## Ni13Ir3 (Amm2, No. 38)
r²SCAN results
magnetic moment: 0.76 μB/atom

## TiTa4S10 (P-1, No. 2)
r²SCAN results
fraction of the Wulff shape covered by the predominant {hkl} family: 82 %
ECS flatness: 7.63
Wulff shape elongation: 1.26

## Gd2W2O9 (P21/c), (101) surface
r2SCAN+U results
surface formation energy: 0.91 J/m²

## K2NaGaAs2 (Ibam)
a learned potential, on slabs that it relaxed and DFT didn't results
mean surface energy γ of the equilibrium morphology (slabs relaxed by ML force field, not by DFT): 0.36 J/m²
area fraction of the dominant facet family in the Wulff shape (MLIP-relaxed slabs, no DFT relaxation): 51 %
flatness of the equilibrium crystal shape from slabs relaxed with a machine-learning potential rather than DFT: 1.793
elongation of the Wulff construction from slabs optimized with a machine learning interatomic potential but not with DFT: 1.05
ECS sphericity from MLFF-relaxed slabs without DFT relaxation: 0.87

## Zr2Cr4Si5 (Ibam)
r²SCAN results
formation enthalpy: -0.48 eV/atom

## KBaAsO4 (Pnma, No. 62)
r²SCAN results
bulk modulus K: 53 GPa

## ScInS3 (Cmc21, No. 36)
rev-vdW-DF2 results
magnetic moment: 0.00 μB/atom

## HoRuGa3 (Pm-3m, No. 221)
GGA-PBEsol results
theoretical density: 9.38 g/cm³
formation energy with respect to competing phases: -12 meV per atom
density of states at the Fermi energy: 0.34 per eV per atom

## Ag4Zn3Al2 (P-1, No. 2), B interstitial (B(i))
r²SCAN results
binding energy (BE) of one additional B atom: -2.28 eV
volume change on inserting one B atom: 11.9 Å3
difference in total cell magnetic moment (with minus without one interstitial B atom): 0.00 μ_B

## La2I3Cl3 (Cm, No. 8)
r2SCAN+rVV10 results
theoretical density: 5.04 g/cm³
formation energy with respect to competing phases: 43 meV per atom
E_coh: 4.38 eV/atom

## TiSi17N24 (Pm)
r²SCAN results
theoretical density: 3.22 g/cm³
formation energy with respect to competing phases: 26 meV per atom
E_coh: 6.02 eV/atom

## Ag2CdSiS4 (Pmn21, No. 31), Li interstitial (Li(i))
the study of a defect (r2SCAN, against HSE06's band edges) results
defect formation energy at mid-gap under the most favorable growth conditions: 1.15 eV
midgap interstitial formation energy E_form relative to the elemental phase: -1.11 eV

## Cu5Zn4Te3O18 (C2/c), (310) surface
r²SCAN results
ionization potential: 5.93 eV

## Y2Ti3O9 (Pnma, No. 62)
HSE06 results
theoretical band-gap energy: 4.23 eV

## LaMgGeSi (I41/amd, No. 141), compare: mixture
RPBE against the same mixture relaxed again results
energy above the competing-phase mixture (RPBE): -25 meV per atom

## Ti9In3O2 (C2/m, No. 12)
r²SCAN results
theoretical band-gap energy: 0.00 eV

## SrPm4S5 (R-3m)
r²SCAN results
formation enthalpy: -2.34 eV/atom

## WSe2 (P63/mmc, No. 194), I at the Se position (ISe)
the study of a defect in HSE06 (in r2SCAN+rVV10's lattice) results
donor level below the CBM (HSE06): 0.22 eV
HSE06 trap depth of the deepest defect level, relative to the nearest band edge: 0.22 eV

## Cd2SnGeN4 (Pmn21, No. 31), (010)-oriented surface
r²SCAN results
ionization potential: 4.84 eV

## LiBaBS3 (P21/c, No. 14), (11-1)-oriented surface
r²SCAN results
surface formation energy: 0.30 J/m²

## Hf2ZrGeO8 (I-42m, No. 121), (001)-oriented surface
band alignment (HSE06, as a correction to r2SCAN) results
CBO with respect to cubic SiC (HSE06): 1.62 eV
Ev(cubic SiC) − Ev at the HSE06 level: 2.20 eV
HSE06 limiting barrier height for carriers from cubic SiC at the most stable facet: 1.62 eV

## Sc2In4O9 (P-3c1, No. 165), (11-20)-oriented surface
r2SCAN+U results
surface formation energy: 1.54 J/m²

## K24Ag7LaF48 (P-1, No. 2)
r²SCAN results
theoretical density: 3.39 g/cm³
formation energy with respect to competing phases: 9 meV per atom
E_coh: 3.58 eV/atom

## GaAl3N4 (Pm, No. 6)
HSE06 results
theoretical minimum direct band gap: 4.93 eV
theoretical energy gap including spin-orbit interaction: 4.92 eV
lab value: Al0.75Ga0.25N (alloy, wurtzite, P63mc): band gap = 5.25 eV (film, 300 K, deep-UV photoluminescence); GaAl3N4 (alloy, P63mc): band gap = 5.2 eV (film, doped, 295 K, photoluminescence)